Simulation summary

Task: estimate the r²SCAN+rVV10 result for the (110) facet of RuCoAl2 (P4/mmm) (10.3 Å film).
Answer: workfunction 4.88 eV

Q: What does PBE give for a neutral Cu vacancy in KCuH3 (I4/mcm) (30-atom cell, from the pure elements)?
A: The defect formation energy is 0.60 eV.

Task: estimate the PBE result for the (11-20) facet of CuCrSe2 (R3m) (3.6 Å film).
Answer: theoretical band-gap energy 0.00 eV

Task: estimate the r²SCAN+D3(BJ) result for a Ga substitutional on Zn (Ga_Zn) in hexagonal ZnIn2S4 (P63mc) (1 in 6).
Answer: substitutional energy 0.18 eV

Task: estimate the PBEsol result for the (11-20) facet of CoCu (P-6m2) (7.4 Å film).
Answer: electronic density of states near the Fermi level (within about 0.2 eV) 1.120 states/eV per atom, spin polarization near the Fermi level -72.69 % and largest on-site spin moment 1.782 μ_B

Task: estimate the PBEsol result for the (100) facet of orthorhombic MoGe2 (6.3 Å film).
Answer: workfunction 4.79 eV

Task: estimate the PBE result for the (11-20) surface of PdHfO3 (R-3) (8.2 Å film).
Answer: slab thickness between the outermost nuclei 7.450 Å

Task: estimate the PET-OMat-S+D3(BJ) (machine-learned potential) result for a neutral S-on-Sn antisite defect (S_Sn) (site 3 of 4) in ordered SnS0.25Se1.75 (Pm) (24-atom cell, from the pure elements).
Answer: defect formation energy 2.29 eV

Task: estimate the PBE result for a Zn substitutional on Al (Zn_Al) in Ni2AlAs (Pmn21) (under -0.8% of biaxial strain in the (001) plane (on the ordered crystal's own axes), 25% Zn).
Answer: lattice parameter a 3.483 Å, lattice parameter b 5.350 Å, unit-cell parameter c 5.804 Å, average bond length at the dopant site (8 nearest neighbors) 2.568 Å and relative change in volume per atom 0.320 %

Q: What does PBEsol give for a Mo substitutional on W (Mo_W) in VWN2 (Pmm2) (1 in 8)?
A: The substitutional energy is -0.35 eV.

Q: What does PBEsol give for a neutral P vacancy (V_P) in SrCuP (P63/mmc) (24-atom cell, from the pure elements)?
A: The defect formation energy is 3.68 eV.

Task: estimate the SevenNet-l3i5 (machine-learned potential) result for the (110) surface of zinc-blende CdSe (F-43m) (12.9 Å film).
Answer: surface energy 0.27 J m⁻²

Q: What does PBE0@PBE give for the (100) surface of InGa2As3 (Imm2) (8.1 Å film)?
A: The electron affinity (EA) is 3.31 eV.

Q: What does r²SCAN give for an In substitutional on Sn (In_Sn) (site 2 of 2) in HgZn2Sn3P6 (P-4m2) (1 in 6)?
A: The theoretical largest energy gap near the Fermi level is 0.397 eV and the theoretical E_LUMO − E_HOMO is 0.000 eV.

Task: estimate the r²SCAN result for Te2MoO9 (P-3m1).
Answer: CBM effective mass 0.25 m_0

Task: estimate the PBEsol result for the (11-20) surface of CdZnSe2 (P3m1) (12.4 Å film).
Answer: theoretical band-gap energy 1.44 eV
Measurements on bulk CdZnSe2 (alloy, F-43m) find a band gap of 2.1 eV (experimental value quoted from Adachi's 2009 compilation).

Q: What does MACE-MPA-0 (machine-learned potential) give for r-BN (remark: doubtful: it includes the strain energy of another functional's geometry)?
A: The formation energy is -1.33 eV per atom.
Measurements on it find a formation enthalpy of -247.6 kJ/mol (r-BN (rhombohedral), 298 K, derived from measured w-BN to r-BN transformation enthalpy, transformation enthalpy calorimetry).

Q: What does PBEsol give for the (100) facet of collapsed tetragonal CaFe2As2 (7.9 Å film) (remark: doubtful)?
A: The workfunction is 4.13 eV.
Experiment gives CaFe2As2 (122-type iron arsenide, I4/mmm) a work function of 2.7 eV ((001) face, photoemission spectroscopy).

Q: What does r²SCAN give for a W substitutional on Mo (W_Mo) in MoAlB MAB phase (5.56% W)?
A: The electronic density of states near the Fermi level (within about 0.4 eV) is 0.203 states/eV per atom.

Task: estimate the PW91 result for a B substitutional on C (B_C) in 211 MAX phase Zr2AlC (25% B) (remark: doubtful: the average over energy may be far from the value at the Fermi level itself, and can even change the other way).
Answer: electronic density of states near the Fermi level (within about 0.4 eV) 0.520 states/eV per atom

Task: estimate the PBEsol result for the (100) surface of RuNbO4 (Cmmm) (9.7 Å film).
Answer: electronic density of states near the Fermi level (within about 0.2 eV) 0.806 states/eV per atom

Task: estimate the r²SCAN result for Rb2ZnNiCl6 (P-3m1).
Answer: net spin moment 0.20 μB per atom

Q: What does PBEsol give for ordered Hf0.25Zr0.75O2 (C2/m)?
A: The lattice parameter a is 9.682 Å, the lattice parameter b is 6.458 Å, the unit-cell parameter c is 4.841 Å, the crystal density is 6.366 g/cc, the mean NN distance is 2.090 Å and the interaxial angle β in the conventional cell is 90.07 °.

Task: estimate the SevenNet-l3i5 (machine-learned potential) result for FePtNi2 (P-6m2).
Answer: G_VRH 65.62 GPa, E_VRH 173.4 GPa, C11 252.8 GPa, C12 159.2 GPa, C13 88.39 GPa and C33 278.0 GPa

Q: What does PBEsol give for Ta5As4 (I4/m)?
A: The electronic density of states near the Fermi level (within about 0.4 eV) is 0.361 states/eV per atom.

Task: estimate the HSE06@PBE result for the (001) facet of scheelite-type PbWO4 (11.9 Å film).
Answer: theoretical minimum vertical band gap 4.349 eV
Experimentally, bulk PbWO4 (scheelite, I41/a) has a band gap of 3.9 eV.

Q: What does LDA give for a 2D sheet of HfSSe (P-3m1) (3 layers)?
A: The cleaving energy is 0.21 J m⁻².

Q: What does LDA give for ordered In0.5Ga0.5Se (R3m)?
A: The compression modulus is 34 GPa.

Task: estimate the LDA result for a neutral Si vacancy (V_Si) (next to 4 Ge) in Ge7Si5 (P1) (36-atom cell, Ge-rich) (remark: doubtful: it includes the strain energy of another functional's geometry).
Answer: defect formation energy 2.87 eV

Q: What does PET-MAD-S 1.6 (machine-learned potential) give for a neutral Sn-on-Ge antisite defect (Sn_Ge) (site 3 of 7) in ordered Sn0.125Ge0.875 (P3m1) (32-atom cell, Sn-rich)?
A: The defect formation energy is 0.22 eV.

Q: What does MACE-MPA-0 (machine-learned potential) give for the (110) facet of CsKMnH6 (F-43m) (6.0 Å film)?
A: The surface energy is 0.24 J m⁻².

Task: estimate the LDA result for a F substitutional on N (F_N) (next to 6 Zr) in HfZr2N3 (P-3m1) (8.33% F).
Answer: lattice parameter a 3.193 Å, unit-cell parameter c 7.862 Å, average bond length at the dopant site (6 nearest neighbors) 2.391 Å and relative change in volume per atom 0.965 %